Formula  Space group  System  expt.  Functional  Remark  Result
In2AlBi3  P3m1  -  -  DFT-LDA  -  computed band gap 0.0 eV
Nb2TaCN2  C2/m, monoclinic  at 4 GPa  -  GGA-PBE  -  volume 11 Å³/atom
Ti7NiSi8  Pm  -  -  DFT-LDA  -  density of states within about 0.4 eV of the Fermi level 0.600 states/eV per atom
RuHfSr2O6  I4/m, tetragonal  (001) in-plane biaxial strain of +2%  -  r²SCAN  -  density of states within about 0.2 eV of the Fermi level 0.266 states/eV per atom; spin polarisation near the Fermi level -100 %; largest spin moment on one atom 1.482 μB
AlN  F-43m  -  AlN (P63mc): shear modulus 130 GPa; AlN (wurtzite, P63mc): Young's modulus 300 GPa (ceramic)  GGA-PBEsol  -  shear modulus (Hill average) 118.8 GPa; Young's modulus (Hill average) 297.5 GPa; elastic constant C11 286.1 GPa; elastic constant C12 157.4 GPa; elastic constant C44 178.9 GPa
HfGe2Si3N8  C2, monoclinic  -  -  GGA-PBEsol  -  mean electron mass 0.44 m_e
In3GaSb2As2  P-4m2  -  -  PET-OMAD-S (machine-learned potential)  -  energy of formation -0.1 eV/atom
Au2Mn  I4/mmm, tetragonal  -  -  GGA-PBE  -  volume 17 Å³/atom
PbHfNP  -  sheet  -  r²SCAN  -  density of states within about 0.2 eV of the Fermi level 0.270 states/eV per atom
Sr2CrGeO6  Fm-3m  on the lattice of Sr2CrSnO6  -  DFT-LDA  -  net moment 0.2 μB/atom
Mn2PCl  R-3m, rhombohedral  at 3 GPa  -  GGA-PBE  -  volume 17 Å³/atom
Zn3S2Se  I-4m2, tetragonal  (001) in-plane biaxial strain of -1.5%  -  WC  -  hole mass (harmonic mean over directions) 0.308 m_e; energy relative to the unstrained cell 2.897 meV/atom; mean in-plane stress, positive in tension -1.390 GPa
ordered Zr0.2Ti0.8N  R-3m, rhombohedral  -  -  PET-OMat-S (machine-learned potential)  -  volume 10 Å³/atom
fluorite-type CoSi2  Fm-3m, cubic  -1.5% uniaxial deformation along [110]  -  MACE-MPA-0 (machine-learned potential)  -  lowest optical phonon at the zone centre (negative if imaginary) 306.6 cm⁻¹
Cd7Ge  P4/mmm, tetragonal  with the lattice vectors of Cd7Sn  -  RPBE  doubtful  density of states within about 0.2 eV of the Fermi level 0.415 states/eV per atom
ordered GeS0.25Se0.75  Pm, monoclinic  -  -  GLLB-SC  -  mean electron mass 0.27 m_e
TiSSe  P6_3mc, hexagonal  -  -  DFT-LDA  -  density of states within about 0.2 eV of the Fermi level 0.284 states/eV per atom
ScGaO3  C2/m, monoclinic  with the lattice vectors of GaAlO3  -  r²SCAN  -  computed band gap 4.2 eV
MgSnO2  P4/nmm  -  -  GGA-PBE  -  volume 16 Å³/atom
Mg2Zn3O5  R3m  +0.8% biaxial strain in the (0001) plane  -  GGA-PBEsol  -  energy relative to the unstrained cell 0.866 meV/atom; mean in-plane stress, positive in tension 1.974 GPa
Sn2Cu3Ag3  Pm, monoclinic  +2% biaxial strain parallel to (100), zero out-of-plane strain  -  GGA-PBE  -  computed band gap 0.0 eV
ordered Sn0.5Si0.5C  P-4m2, tetragonal  -  -  GGA-PBE  -  lattice constant a 3.327 Å; lattice constant c 4.762 Å; density 5.382 g/cm³; mean distance to the nearest neighbour 1.996 Å
NiPdPtFe  Pmmm, orthorhombic  -  -  EAM (force field)  -  bulk modulus 194 GPa
NbHf7N8  C2/m, monoclinic  -  -  GGA-PBEsol  -  volume 11 Å³/atom
ordered Sn0.625Si0.375  P-43m, cubic  -  -  GGA-PBEsol  doubtful  shear modulus (Hill average) 26.69 GPa; Young's modulus (Hill average) 69.00 GPa; elastic constant C11 82.86 GPa; elastic constant C12 41.71 GPa; elastic constant C44 31.77 GPa; Poisson's ratio (Hill average) 0.292
Ba2SrWO6  R-3  -  -  r²SCAN  -  volume 16 Å³/atom
CuRhCo6Ta4  Cm, monoclinic  -  -  SevenNet-l3i5 (machine-learned potential)  -  volume 13 Å³/atom
Co2CuO2S2  Imma, orthorhombic  -  -  GGA-PBEsol  -  energy of formation -0.7 eV/atom
NiRhAsBi  P3m1, trigonal  -  -  PET-OMat-S (machine-learned potential)  -  bulk modulus 114 GPa
ordered W0.5Mo0.5N  P3m1, trigonal  at 2 GPa  -  GGA-PBE  -  computed band gap 0.0 eV
Ni2CoFe  R3m, rhombohedral  at 6 GPa  -  GGA-PBEsol  -  net moment 1.4 μB/atom
PbF4  I4/mmm, tetragonal  at 4 GPa  PbF4 (I4/mmm) at ambient pressure: volume 14.48 Å³/atom (diffraction)  PBEsol+D3(BJ)  -  volume 13 Å³/atom